DFT results

compound, symmetry, system, measured, theory, remark, maximum zone-center phonon frequency (no LO-TO splitting) [cm⁻¹]
Bi₂RuAlO₆, #12, -, -, MACE-MPA-0 (machine-learned potential), without LO-TO splitting, 625
SiGe, #187, -, "Si0.5Ge0.5 (diamond-type random alloy, Fd-3m): highest zone-centre phonon 490 cm⁻¹ (film, 300 K, Raman scattering)", PBE, without LO-TO splitting, 469
Ca₂SbPO₆, #225, -, -, PBE, without LO-TO splitting, 766
CuNi3, Pm-3m, at 8 GPa, -, MACE-MPA-0 (machine-learned potential), without LO-TO splitting, 288
MgCdZn₂S₄, #6, -, -, PBE, without LO-TO splitting, 343
β-tin nitride, -, -, -, PET-OMat-S (machine-learned potential), without LO-TO splitting, 734
NbSi₄C₅, #119, -, -, PET-OMat-S (machine-learned potential), without LO-TO splitting, 843
WMoSe₄, #187, +3% biaxial (0001) strain at constant perpendicular cell length, -, PET-MAD-S 1.6+D3(BJ) (machine-learned potential), without LO-TO splitting, 342
Mg₂AsBr, #160, P = 8 GPa, -, PBE, without LO-TO splitting, 374
cristobalite-type BAsO4, I-4, -, -, PBEsol, without LO-TO splitting, 941
Ge3N2P2, P21/m, -, -, PBEsol, without LO-TO splitting, 835
Mg3SiSe, P3m1, -, -, MACE-MPA-0 (machine-learned potential), without LO-TO splitting, 331
HfTaAlC, #164, -, -, PET-OMat-S (machine-learned potential), without LO-TO splitting, 640
Ba₂HfSnSe₆, #164, -, -, SevenNet-l3i5 (machine-learned potential), without LO-TO splitting, 210
WC-type molybdenum monocarbide, -, applied [11̄00]–[112̄0] shear of +2.25%, -, PET-OMAD-S (machine-learned potential), without LO-TO splitting, 588
CdBrI, -, "sheet, ε_biax = -0.8% in plane", -, PBEsol, without LO-TO splitting, 166
B1 zirconium nitride, -, -, -, r2SCAN, without LO-TO splitting, 483
RbPb₂PBr₂, #187, +2% biaxial (0001) strain at constant perpendicular cell length, -, PBE, without LO-TO splitting, 183
Sc₃GaN₄, #65, -, -, r²SCAN+SOC, without LO-TO splitting, 681
NaLi₂CuHfSe₄, #111, -, -, PET-OMat-S (machine-learned potential), without LO-TO splitting, 355
MoCo, #221, -, -, MACE-MPA-0 (machine-learned potential), not the ground state; without LO-TO splitting, 87
CdHg2Zn2Te5, Imm2, +1.5% uniaxial strain along [100], -, PBEsol, without LO-TO splitting, 175
WMoS₄, -, "sheet, +3% in-plane uniaxial strain perpendicular to the shortest lattice vector, other dimensions fixed", -, PET-OMat-S (machine-learned potential), without LO-TO splitting, 440
α-GeTe, R3m, +0.75% biaxial strain in the (0001) plane, "unstrained GeTe (rhombohedral, R3m): highest zone-centre phonon 122 cm⁻¹ (A1 mode, Raman)", PBEsol, without LO-TO splitting, 118
germanium selenide, -, "sheet, ε_biax = +3% in plane", -, PBEsol, without LO-TO splitting, 245
ScAlSi₂O₇, #5, -, -, SevenNet-l3i5 (machine-learned potential), without LO-TO splitting, 1061
TaNbRu₆, #123, -, -, PET-MAD-S 1.6 (machine-learned potential), without LO-TO splitting, 214
MgTlH₃, #221, (110) in-plane biaxial strain of +1%, -, PBE, without LO-TO splitting, 1092
YAlN₂, #156, -, -, PBEsol, without LO-TO splitting, 705
Ba₂ZrTiO₆, #99, (110) in-plane biaxial strain of -1%, -, PBEsol, without LO-TO splitting, 765
alpha-yttrium trialuminide, -, (0001) in-plane biaxial strain of -2.4%, -, LDA, without LO-TO splitting, 323
KTlI2, P-3m1, -, -, LDA, without LO-TO splitting, 126